DFT-PBEsol predicts that Ga4MnNi5 [P4/mmm, tetragonal] has a formation energy of -0.3 eV/atom.
DFT (r2SCAN) gives Co2Fe3Pt [P-3m1, trigonal] an atomic volume of 12 A^3/atom.
DFT-PBEsol gives Co2Ni3Pd2 [Imm2, orthorhombic] a magnetization M of 0.9 μB per atom.
PET-MAD-S 1.6 (machine-learned potential) gives Ag2Ga2La [I4/mmm, tetragonal] an elastic constant C44 of 43.05 GPa, a Poisson's ratio (Voigt–Reuss–Hill average) of 0.335, a polycrystalline longitudinal sound velocity of 3.939 km s⁻¹, a transverse sound velocity vt of the polycrystalline aggregate of 1.964 km s⁻¹ and a ΘD (elastic) of 238.9 K.
HISS predicts that CaMg6Pr [P-6m2, hexagonal] has a magnetization M of 0.4 μB per atom.
PBEsol+DMFT predicts that Hf5Ni3 [P4/mmm] has a largest long-lived d-shell local moment in the paramagnetic state of 0.128 μ_B, a largest instantaneous d-shell moment m_inst of 1.049 μ_B and a quasiparticle mass enhancement factor m*/mb of 1.130.
hybrid DFT (HSE06) predicts that In4Te3 [Pnnm, orthorhombic] (-1.5% biaxial strain in the (100) plane) has a computed energy gap of 0.4 eV. In experiments on unstrained In4Te3 (Pnnm), the band gap is 0.48 eV.
DFT (r2SCAN) gives titanite-type CaGe2O5 [C2/c, monoclinic] (+1.2% biaxial strain in the (100) plane) a lattice constant a of 6.559 angstrom, a cell length b of 8.915 angstrom, a c of 6.979 angstrom, a density of 4.719 g/cm3, an average distance from each atom to its closest neighbor of 1.852 angstrom and a shortest O–X distance (X in the first shell) of 1.762 angstrom. Measurements on unstrained CaGe2O5 (phase not stated) find a density of 4.86 g/cm³.
DFT (r2SCAN) predicts that PdPt2Si4 [R-3m, rhombohedral] (-1.6% biaxial strain in the (0001) plane) has an atomic volume of 16 A^3/atom.
DFT (r2SCAN) predicts that HfZrRuCo [F-43m] has a bulk modulus K of 168 GPa.
AK13 gives CaRb2SnTe4 [I-42m, tetragonal] an orientationally averaged electronic relative permittivity εr,∞ of 5.028 and a directionally averaged long-wavelength refractive index of 2.242.
PET-MAD-S 1.6 (machine-learned potential) predicts that AsCs4I [Imma, orthorhombic] has an atomic volume of 59 A^3/atom.
DFT-PBEsol predicts that InO6V2 [C2/m, monoclinic] has an atomic volume of 11 A^3/atom.
rev-vdW-DF2 predicts that HgPbSe2 [Amm2, orthorhombic] (at 2 GPa) has a computed energy gap of 0.0 eV.
v2-sregTM predicts that Co4CuTi5 [P4/mmm, tetragonal] has an electronic DOS in a window of about ±0.2 eV centered on the Fermi energy of 0.850 states/eV per atom, an electron spin polarization in an energy window around EF of 46.44 % and a highest spin magnetic moment among all atomic sites of 1.037 μ_B.
HISS predicts that Ca2GaPd6 [C2/m, monoclinic] (+2% uniaxial strain along [100]) has an electronic DOS in a window of about ±0.2 eV centered on the Fermi energy of 0.227 states/eV per atom, a ΔE vs. the undeformed cell of 1.761 meV per atom and a σ (uniaxial, tension positive) of 1.575 GPa.
DFT (r2SCAN) gives ZnPbSeTe [P3m1] (on the lattice of ZnHgSeTe) a computed direct band gap of 0.663 eV.
PET-OMat-S (machine-learned potential) gives Hg2Mg5Se7 [R3m, rhombohedral] an elastic constant C44 of 13.54 GPa, a Poisson's ratio (Voigt–Reuss–Hill average) of 0.344, a polycrystalline longitudinal sound velocity of 3.742 km s⁻¹, a transverse sound velocity vt of the polycrystalline aggregate of 1.825 km s⁻¹ and a ΘD (elastic) of 201.0 K.
vdW-DF predicts that BrClCsKO8 [R3m, rhombohedral] has a formation energy of -0.5 eV/atom.
DFT (r2SCAN) predicts that LiO6Pb2Ru [R3, rhombohedral] has an atomic volume of 12 A^3/atom.
DFT (r2SCAN) gives orthorhombic P2W (+2.25% shear strain between [001] and [100]) an average distance from each atom to its closest neighbor of 2.259 angstrom, a shortest P–X distance (X in the first shell) of 2.152 angstrom and a d_max from P to its first coordination shell of 2.152 angstrom.
hybrid DFT (HSE06) gives BaBrHO [P63mc, hexagonal] (on the lattice of SrHOBr) a computed energy gap of 6.3 eV.
vdW-DF-cx gives VPtS3Se [Pm] (on the lattice of SnPtS3Se) (remark: doubtful: the cells may differ in a second way, such as a distortion that only some of them made, so their differences needn't come from the stated change) a computed energy gap of 0.0 eV.
hybrid DFT (HSE06) gives BaAl2O4 [P6322] (+2.4% uniaxial strain along [0001]) a computed energy gap of 5.6 eV. In experiments on unstrained BaAl2O4 (P63), the band gap is 5.8 eV (approximate).